Simulation summary

Q: What does DFT-r2SCAN give for BaCa2PN (Cc)?
A: The magnetic moment per atom is 0.00 Bohr magnetons per atom.

Q: What does DFT-r2SCAN give for ScCuAsBr (P-3m1)?
A: The calculated hydrostatic band-gap deformation potential (∂Eg/∂ ln V) is 1.10 eV and the calculated direct-gap volume deformation potential aV is 0.45 eV.

Task: estimate the DFT-r2SCAN result for Li2PdGa (F-43m).
Answer: flat-surface absorptance averaged over the solar spectrum 17 %, localized surface plasmon resonance quality factor −ε1/ε2 at 633 nm 4.02, optical reflectivity at a wavelength of 633 nm 89 %, daylight transmittance at a film thickness of 10 nm 55 %, polarised reflectance contrast ΔR at 633 nm 0 points and intermediate-to-maximum principal plasma frequency ratio 1

Task: estimate the DFT-PBEsol result for ScTaO4 (Cmmm).
Answer: E_f -3.21 eV per atom

In the lab, La3AgGeS7 (P63) shows a density of 4.966 g/cm³ (hexagonal, calculated from X-ray cell).
Task: estimate the DFT-r2SCAN result for La3AgGeS7 (P63).
Answer: density 4.86 g/cm^3, formation energy with respect to competing phases -36 meV atom⁻¹ and E_coh per atom 5.04 eV per atom

Q: What does vdW-DF-cx give for Ge2TeBr2 (R-3m)?
A: The cell volume per atom is 28.1 A^3/atom.

Q: What does DFT-PBEsol give for Be5 Zr1 (P6/mmm, hexagonal)?
A: The ratio of the resistivity along the least conductive direction to that along the most conductive is 1.01, the phonon-limited resistivity along the most conductive direction at 300 K is 31.65 μΩ-cm, the line resistivity at 8 nm linewidth and 300 K (square cross-section) is 55.3 μΩ-cm, the Drude relaxation time at 300 K is 13.0 fs, the unscreened plasma energy ħω_p calculated with the PBEsol functional is 3.44 eV and the phonon-limited electrical resistivity at 77 K from the Ziman formula is 3.43 μΩ-cm.

Task: estimate the DFT-r2SCAN result for F6 Lu1 Rb2 Tl1 (Fm-3m, cubic).
Answer: cell volume per atom 21.2 A^3/atom

Task: estimate the a calculation of effective masses (r2SCAN on HSE06's structure, without spin-orbit coupling) result for Mg6SbAsN2 (P4/mmm).
Answer: average hole effective mass 0.44 m_e, electron DOS mass 0.46 m_e, maximum directional electron effective mass 0.28 m_e, energy separation to the next conduction band at the CBM 1.25 eV, hole density-of-states effective mass 0.96 m_e and smallest principal effective mass of holes 0.36 m_e

Q: What does DFT-HSE06 give for As1 Cd1 H1 Sr1 (P3m1, trigonal)?
A: The calculated direct band gap is 1.89 eV, the density is 5.31 g/cm^3 and the formation energy with respect to competing phases is 37 meV atom⁻¹.

Task: estimate the isotropic Eliashberg theory in PBEsol result for CaLa3H2 (R-3m).
Answer: superconducting Tc within the isotropic approximation to Eliashberg theory 5.3 K

In experiments on ScSe (Fm-3m), the volume is 20.09 Å³/atom (diffraction).
Task: estimate the r2SCAN+rVV10 result for rocksalt scandium monoselenide.
Answer: cell volume per atom 20.1 A^3/atom